First-principles data

* orthorhombic lithium cyanide in Pmmn: DD-PBE0 theoretical E_g^dir 8.497 eV
* rhombohedral ordered Mg₀.₂₅Hg₀.₂₅Zn₀.₅S in R3m, under biaxial strain of +2.4% in the (0001) plane: HSE06 length of lattice vector a 4.054 Å, c-axis length 38.38 Å, ρ 4.413 g cm⁻³, mean nearest-neighbour (NN) spacing 2.406 Å, d_min(Mg–first shell) 2.455 Å, longest Mg–neighbour distance in the first coordination sphere 2.463 Å
* tetragonal LaAuZn₂Sn in I4mm, keeping the SrAuZn₂Sn lattice: LAK electronic DOS in a window of about ±0.2 eV centered on the Fermi energy 0.389 states/eV per atom
* Rb3TeH in Pm-3m: LDA theoretical energy gap 2.40 eV
* tetragonal Ag₂HgSnSe₄ in I4̄2m: HISS theoretical energy gap 0.84 eV
* trigonal AlPbTe₃ in P3̄1m: r²SCAN+rVV10 electronic DOS in a window of about ±0.2 eV centered on the Fermi energy 0.599 states/eV per atom
* HfPdCuSi2 in I-4m2: vdW-DF-cx theoretical energy gap 0.00 eV
* trigonal SrAg₂SeTe in P3m1: r2SCAN E_f -0.94 eV/atom
* orthorhombic MoNi₅ in Cmmm: MACE-MPA-0 (machine-learned potential) frequency of the lowest Γ-point optical mode (negative values denote imaginary frequencies) 139.6 cm-1
* Cu4TiTe4 in I-42m: B3PW91 average volume per atom 24.4 A^3/atom
* tetragonal Ba₂ScNaO₄ in P4/mmm: PBEsol (remark: doubtful) static ε_r 33.5
* orthorhombic palladium diarsenide in Pnnm: r2SCAN average volume per atom 18.8 A^3/atom; vs experimental value: PdAs2 (Pa-3): volume 17.87 Å³/atom (diffraction)